formula & space group & case & experimental value & functional & remark & result \\
\hline
ordered Ga0.375Al0.625P0.5As0.5 & R3m, #160 & neutral Al vacancy (V_{Al}) (site 3 of 5), supercell of 48 atoms & - & LDA & doubtful: the moment doesn't fit the electron count, so bands are partly filled on this k-mesh & calculated widest gap near the Fermi level 0.735 eV; calculated gap between filled and empty levels 0.000 eV \\
CsLiFeS2 & Cmme, #67 & - & - & LDA & - & largest spin moment on one atom 3.233 μB \\
Ti3Fe & Cmcm, #63 & neutral Ti vacancy (V_{Ti}) (14-fold site), supercell of 24 atoms & - & GGA-PBEsol & - & density of states within about 0.4 eV of the Fermi level 1.292 states/eV per atom \\
Ca3Ni8In & R3m, #160 & Mn substituting for Ni (Mn_{Ni}) (site 3 of 4), 12.5% Mn doping & - & PBEsol+DMFT & - & largest lasting moment of a d shell in the paramagnet 3.321 μB; largest instantaneous moment of a d shell 3.494 μB \\
MoSSe & Pnnm, #58 & 2D form, 1-layer-thick film & MoSSe (P3m1): optical gap 1.68 eV (film, 1 layer, photoluminescence) & HSE06+D3 & - & calculated band gap 2.2 eV \\
YPd4Sb2 & P42/mnm & (001) surface, 10.8 Å film & - & rMS-RPBEl & - & work function 4.3 eV \\
UCuGa & P63/mmc & - & - & r²SCAN & - & density of states within about 0.2 eV of the Fermi level 0.850 states/eV per atom; spin polarisation near the Fermi level 48.26 %; largest spin moment on one atom 2.301 μB \\
LiSnBr3 & R3c, #161 & - & - & HSE06+SOC & - & calculated widest gap near the Fermi level 3.807 eV; calculated gap between filled and empty levels 3.807 eV \\
YRhAl5 & P4/mmm & - & - & LDA & - & elastic constant C33 212.1 GPa; elastic constant C44 72.17 GPa; Poisson's ratio (Hill average) 0.231 \\
Zr2Sn4S5ClSe6 & P3m1, #156 & intermediate defect pair & - & rVV10 & - & interaction energy of the pair (negative for attraction) 0.354 eV \\
(101)-oriented AuAg2S2 surface & I4/mmm, #139 & 7.2 Å slab & - & HSE & - & calculated band gap 0.0 eV \\
antimony trisulfide (Sb2S3) & - & 2D form & - & LDA & - & calculated widest gap near the Fermi level 0.948 eV; calculated gap between filled and empty levels 0.948 eV \\
ordered Cs0.8K0.2H & - & film with its surfaces parallel to the (11-20) planes, roughly 9 angstroms thick, using the ordered phase's crystallographic axes & - & HSEsol & - & calculated smallest direct gap 2.932 eV \\
(0001)-oriented hexagonal LaH3O3 surface & - & 5.7 Å slab & - & MS1 & - & ionization energy 5.6 eV \\
Ti3NbAl2C2 & P3m1 & Hf substituting for Nb, 1 in 4 & - & optB88-vdW & doubtful: it includes the strain energy of another functional's geometry & substitution energy -0.2 eV \\
MgZr3N & Pmmm, #47 & neutral Zr antisite on the Mg site (Zr_{Mg}), 30-atom supercell, referenced to the pure elements & - & HSE & doubtful: it includes the strain energy of another functional's geometry & formation energy 0.7 eV \\